Computed values

In3Ga3As2Sb4 [P3m1] was studied in PBEsol, where its volume equals 29.5 A^3/atom.
wurtzite boron phosphide [P63mc] (uniaxial strain ε = +2% along [11-20]) was studied in r2SCANh, where its calculated band gap equals 1.51 eV. As measured, unstrained BP (F-43m) has a band gap of 2.0 eV (298 K).
Within r²SCAN, PtRh [P4/mmm] is found to have a (ρλ)_c of 3.211 10⁻¹⁶ Ω m².
Within PBEsol, AgAlSiS4 [I-4] is found to have a low-frequency dielectric constant of 8.4.
Within HSEsol, SbTe5 [P2/m] (+3% (001) biaxial strain) is found to have a strain-induced change in total energy of 7.442 meV per atom and an average in-plane stress (σxx + σyy)/2 (tensile > 0) of 1.224 GPa.
BaLaZn2Sn2 [P-3m1] was studied in HSE06, where its calculated band gap equals 0.00 eV.
Within SevenNet-l3i5 (machine-learned potential), LiInSeS [I212121] (remark: without LO-TO splitting) is found to have a maximum zone-center phonon frequency (no LO-TO splitting) of 341 cm^-1.
CoSr2I6 [C2/m] was studied in r²SCAN (remark: doubtful: it includes the strain energy of another functional's geometry), where its formation energy per atom equals -1.48 eV atom⁻¹.
Within HISS, V3Zn6Al2Ga [C2/m] (at 6 GPa) is found to have a volume of 13.2 A^3/atom.
Within r²SCAN, rhombohedral sodium azide (initial symmetry R3m) is found to have a calculated band gap of 4.43 eV.
Within PBEsol, TaCuGe [P63/mmc] (on the lattice of ZrCuGe) is found to have a minimum optical phonon frequency ω_min at the Γ point (imaginary modes negative) of 81.45 cm^-1.
Na2Ga2OSe3 [C2] (-1% uniaxial strain along [010]) was studied in PBEsol (remark: without LO-TO splitting), where its maximum zone-center phonon frequency (no LO-TO splitting) equals 601 cm^-1.
RhPSe [P213] (under an applied pressure of 10 GPa) was studied in r²SCAN, where its calculated band gap equals 1.47 eV.
Cs2RuClBr5 [I4mm] was studied in PET-OMat-S (machine-learned potential), where its bulk modulus equals 8 GPa.
Within LDA, WRh3 [P63/mmc] is found to have a volume of 13.7 A^3/atom. Measurements on it find a volume of 14.00 Å³/atom (diffraction).
ordered In0.2Ga0.8P [Imm2] was studied in PBEsol, where its low-frequency dielectric constant equals 13.1.
Within r²SCAN, La2Zn2I [P-6m2] is found to have a volume of 28.6 A^3/atom.
indium phosphide (InP) [P63/mmc] (under an applied pressure of 2 GPa) was studied in HSE12s, where its density of electronic states g(E) within roughly 0.2 eV on either side of the Fermi level equals 0.240 states/eV per atom and its average electron speed at the Fermi level equals 6.678 10⁵ m/s.
YRhAgZn [F-43m] was studied in r²SCAN, where its calculated band gap equals 0.00 eV.
NbSi [Fm-3m] was studied in MACE-MPA-0 (machine-learned potential), where its volume equals 16.6 A^3/atom.
ScCo2Si2 [I4/mmm] was studied in PBEsol, where its volume equals 13.2 A^3/atom.
Within PBEsol, Ta2CN [P3m1] is found to have a density of electronic states g(E) within roughly 0.2 eV on either side of the Fermi level of 0.587 states/eV per atom, an average electron speed at the Fermi level of 3.474 10⁵ m/s, a ħω_p (directional average) of 4.457 eV, an in-plane Drude plasma frequency of 4.064 eV, a ħω_p,c of 5.154 eV and a ⟨ρλ⟩ (orientational average) of 11.08 10⁻¹⁶ Ω m².
Within HSE06, Na2SnGeCl6 [R3] (uniaxial strain ε = -1% along [1-100]) is found to have a calculated minimum vertical band gap of 4.719 eV.
Within WC, NaAgGa2Te4 [I-4] (remark: without LO-TO splitting) is found to have a maximum zone-center phonon frequency (no LO-TO splitting) of 205 cm^-1.